DFT results

With BEEF-vdW, we obtain for tetragonal manganese boride Mn2B in I4/mcm (uniaxial strain ∥ [100]: -1.5%) a mean atomic volume of 8.7 A^3/atom. When unstrained Mn2B (I4/mcm) is measured, the volume is 9.29 Å³/atom (diffraction). With DFT-PBEsol, we obtain for orthorhombic OSiSr3 in Pnma (-2.4% (001) biaxial strain) a mean atomic volume of 24.1 A^3/atom. As measured, unstrained OSiSr3 (Pnma) has a volume of 25.54 Å³/atom (diffraction).